* α-SnS in Pnma, No. 62, +0.5% [001] uniaxial strain: rev-vdW-DF2 a-axis lattice constant 11.33 Å, cell length b 4.018 Å, c 4.338 Å, D_calc 5.069 g/cm3, mean nearest-neighbor separation 2.650 Å, d_min(S–first shell) 2.650 Å [measured: SnS (Pnma): a = 11.4, b = 4.091, c = 4.21 Å (diffraction, on the paper's own axes); unstrained SnS (Pnma): density = 5.08 g/cm³ (288 to 298 K)]
* SnGeO4 in Pmn21, +1% uniaxial strain along [100]: DFT (PBEsol) a-axis lattice constant 3.096 Å, cell length b 9.203 Å, c 4.559 Å, D_calc 6.529 g/cm3, mean nearest-neighbor separation 1.941 Å, d_min(Sn–first shell) 2.033 Å
* cubic SnMg4SiO8 in F-43m, No. 216: DFT (PBE) a-axis lattice constant 8.433 Å, D_calc 4.120 g/cm3, mean nearest-neighbor separation 1.887 Å, d_min(Sn–first shell) 1.959 Å, longest Sn–neighbour distance in the first coordination sphere 1.959 Å
* tetragonal CrSr2SO6 in I4/m, No. 87: PBE+U a-axis lattice constant 5.336 Å, c 8.131 Å
* orthorhombic SnTi2Ba3O9 in Cmmm, No. 65, +1.2% [100] uniaxial strain: r2SCAN meta-GGA a-axis lattice constant 5.777 Å, cell length b 17.09 Å, c 4.035 Å, D_calc 6.423 g/cm3, mean nearest-neighbor separation 2.157 Å, d_min(Ba–first shell) 2.769 Å
* TaNbCN in P3m1, -0.5% uniaxial strain along [1-100]: DFT (PBE) a-axis lattice constant 2.996 Å, c 5.751 Å, D_calc 11.10 g/cm3, mean nearest-neighbor separation 2.242 Å, d_min(C–first shell) 2.237 Å, longest C–neighbour distance in the first coordination sphere 2.245 Å
* monoclinic RhRu5 in C2/m, No. 12, (001) biaxial strain, ε = +2.4%: r2SCAN meta-GGA a-axis lattice constant 14.27 Å, cell length b 2.744 Å, c 4.611 Å, D_calc 11.91 g/cm3, mean nearest-neighbor separation 2.667 Å, d_min(Rh–first shell) 2.683 Å
* orthorhombic In2PtSr in Cmcm, No. 63: DFT (PBE) a-axis lattice constant 4.536 Å, cell length b 11.09 Å, c 8.017 Å, D_calc 8.437 g/cm3, mean nearest-neighbor separation 2.896 Å, d_min(In–first shell) 2.819 Å [measured: a = 4.475, b = 10.91, c = 7.876 Å (powder, X-ray diffraction, on the paper's own axes)]
* orthorhombic V2ZrHfSi4 in Pmm2, No. 25, pressurized to 10 GPa: r2SCAN meta-GGA a-axis lattice constant 3.507 Å, cell length b 7.160 Å, c 4.685 Å, D_calc 6.832 g/cm3, mean nearest-neighbor separation 2.493 Å, d_min(Si–first shell) 2.425 Å
* linnaeite (Co3S4): DFT (PBE) a-axis lattice constant 9.288 Å, D_calc 5.058 g/cm3, mean nearest-neighbor separation 2.164 Å [measured: a = 9.401 Å (linnaeite, spinel type, 298 K, X-ray diffraction), density = 4.8 g/cm³ (linnaeite)]
* CoTe2 in Pa-3: DFT (PBEsol) a-axis lattice constant 6.204 Å, D_calc 8.739 g/cm3, mean nearest-neighbor separation 2.554 Å [measured: a = 6.318 Å (pyrite, synthesized under high pressure); CoTe2 (marcasite, Pnnm): density = 8 g/cm³ (from X-ray cell)]
* GeSiS4 in I-4: DFT (PBEsol) a-axis lattice constant 5.542 Å, c 8.796 Å, D_calc 2.815 g/cm3, mean nearest-neighbor separation 2.151 Å, d_min(Si–first shell) 2.135 Å, longest Si–neighbour distance in the first coordination sphere 2.135 Å